When Y$_3$FeIn$_5$ [#189] is calculated with DFT-LDA (remark: not the ground state), the electronic DOS in a window of about ±0.2 eV centered on the Fermi energy is 0.895 states/eV per atom, the spin polarization P close to the Fermi level is -57.39 %, the highest spin moment of any atom is 1.236 μB, the magnetocrystalline anisotropy per atom (positive favours an easy axis over an easy plane) is 0.080 meV per atom, the magnetocrystalline anisotropy constant K (K > 0 for an easy axis) is 0.581 MJ/m³ and the orbital magnetic moment of the most magnetic element is 0.169 μB.
We ran GGA-PBEsol on LaCoGe$_3$ [#107] and found that its electronic DOS in a window of about ±0.2 eV centered on the Fermi energy is 0.375 states/eV per atom.
We ran GGA-PBEsol on Pb2FeNbO6 [Fm-3m] (on the lattice of Pb2AlNbO6) and found that its electronic DOS in a window of about ±0.2 eV centered on the Fermi energy is 0.389 states/eV per atom, its spin polarization P close to the Fermi level is -99.42 % and its highest spin moment of any atom is 0.911 μB. Measurements on unstrained PbFe0.5Nb0.5O3 (alloy, rhombohedral perovskite, R3) find an ordered moment of 0.8 μB (polycrystal, for Fe, 77 K, neutron diffraction).
We ran GGA-PBEsol on Hf$_4$BP$_3$ [#221] (under 6 GPa) and found that its electronic DOS in a window of about ±0.2 eV centered on the Fermi energy is 0.347 states/eV per atom.
We ran GGA-PBEsol on ZnPb$_4$SeTe$_4$ [#44] (with the lattice vectors of ZnHg$_4$SeTe$_4$) and found that its electronic DOS in a window of about ±0.2 eV centered on the Fermi energy is 0.206 states/eV per atom.
We ran HSE on Ca$_2$Ir$_3$Sn [#166] and found that its electronic DOS in a window of about ±0.2 eV centered on the Fermi energy is 0.484 states/eV per atom.
When Fe$_4$CoGa$_5$ [#123] is calculated with GGA-PBEsol, the electronic DOS in a window of about ±0.2 eV centered on the Fermi energy is 0.971 states/eV per atom, the spin polarization P close to the Fermi level is -67.52 %, the highest spin moment of any atom is 0.741 μB, the magnetocrystalline anisotropy constant K (K > 0 for an easy axis) is -0.081 MJ/m³ and the orbital magnetic moment of the most magnetic element is 0.035 μB.
We ran DFT-LDA on Zr$_4$SiN$_5$ [#166] and found that its electronic DOS in a window of about ±0.2 eV centered on the Fermi energy is 0.349 states/eV per atom.
We ran r²SCAN on UAs [#194] and found that its electronic DOS in a window of about ±0.2 eV centered on the Fermi energy is 0.349 states/eV per atom, its average Fermi velocity is 2.193 10⁵ m/s, its spin polarization P close to the Fermi level is 72.90 %, its highest spin moment of any atom is 2.724 μB and its total energy with respect to the Pm$\bar{3}$m structure is 100.7 meV per atom. As measured, UAs (Fm-3m) has an ordered moment of 2.2 μB (for U).
We ran optPBE-vdW on Pt$_3$S$_3$Se$_2$Te [#156] and found that its electronic DOS in a window of about ±0.2 eV centered on the Fermi energy is 0.575 states/eV per atom.
We ran HISS on Ti$_3$Mo$_2$Cu [#123] and found that its electronic DOS in a window of about ±0.2 eV centered on the Fermi energy is 0.721 states/eV per atom, its elastic constant C$_{11}$ is 223.2 GPa, its elastic constant C$_{12}$ is 129.7 GPa, its elastic constant C$_{13}$ is 106.3 GPa, its elastic constant C$_{33}$ is 231.9 GPa and its elastic constant C$_{44}$ is -227.7 GPa.
When La$_4$Ru$_3$Cu [#25] is calculated with GGA-PBEsol, the electronic DOS in a window of about ±0.2 eV centered on the Fermi energy is 0.541 states/eV per atom.